| formula | symmetry | system | lab value | theory | volume [Å³ per atom] |
|---|---|---|---|---|---|
| Sb<sub>2</sub>Te<sub>3</sub> (antimony telluride) | #12 | - | Sb2Te3 (R-3m): volume 31.97 Å³/atom (302 K, diffraction) | PET-OMat-S+D3(BJ) (machine-learned potential) | 31.1 |
| CdSiO<sub>3</sub> (cadmium metasilicate) | #12 | -4.5% biaxial strain in the (100) plane | unstrained CdSiO3 (P21/c): volume 12.62 Å³/atom (293 K, diffraction) | DFT-PBE | 14.0 |